DFT results

According to r2SCAN and r2SCAN+rVV10, As2BaMgSr in Cmc2_1, #36 has a largest electro-optic tensor element rij of 3.27 pm/V, a maximum electro-optic figure of merit n³r of 71.0 pm/V and a highest n³r normalized by the relative permittivity in the field direction of 4.82 pm/V.

At the r2SCAN+SOC level, n-type conduction in BiO6PtSb in P-31c, #163 shows a largest ratio of power factor to scattering time at 300 K of 20 ×10¹⁰ W/(m K² s), a largest ratio of power factor to scattering time at 600 K of 35 ×10¹⁰ W/(m K² s) and a largest ratio of power factor to scattering time at 900 K of 41 ×10¹⁰ W/(m K² s).

According to r2SCAN meta-GGA, Li6O11Sr3Ta2 in Pmma, #51 has a Li root mean square displacement (1D RMSD) at 0 K of 0.084 angstrom, a Sr root mean square displacement (1D RMSD) at 0 K of 0.038 angstrom, a Ta root mean square displacement (1D RMSD) at 0 K of 0.028 angstrom and an O root mean square displacement (1D RMSD) at 0 K of 0.057 angstrom.

According to HSE06+SOC, n-type conduction in yttrium dioxymonocyanamide (Y2O2(CN2)) in P-3m1, #164 has a (S²σ/τ)_max at T = 600 K subject to abs(S) ≥ 100 μV/K of 11 ×10¹⁰ W/(m K² s).

At the r2SCAN+rVV10 level, Cd3Mg2Se5 in I-4m2, #119 (T/K = 300) shows a lattice thermal conductivity along the a axis of 5.2 W/(m·K), a lattice thermal conductivity along the b axis of 5.2 W/(m·K) and a κph ∥ c of 3.8 W/(m·K).

According to r2SCAN meta-GGA, MgO2Zn in Pmc2_1, #26 (remark: signs depend on the cell's orientation) has a piezoelectric strain tensor component d15 of 9.8 pC/N, a piezoelectric strain tensor component d24 of 9.5 pC/N, a piezoelectric strain tensor component d31 of 6.7 pC/N, a piezoelectric strain tensor component d32 of 7.2 pC/N and a piezoelectric strain tensor component d33 of -15.5 pC/N.

Measurements on LiClO4·3H2O (P63mc) find a volume of 9.38 Å³/atom (diffraction). At the r2SCAN+rVV10 level, LiClO4·3H2O in P63mc shows a V/N of 8.7 Å3/atom.

At the r2SCAN meta-GGA level, As4MgSi2Zn in I-4, #82 shows a largest electro-optic tensor element rij of 3.15 pm/V, a maximum electro-optic figure of merit n³r of 98.1 pm/V and a highest n³r normalized by the relative permittivity in the field direction of 8.28 pm/V.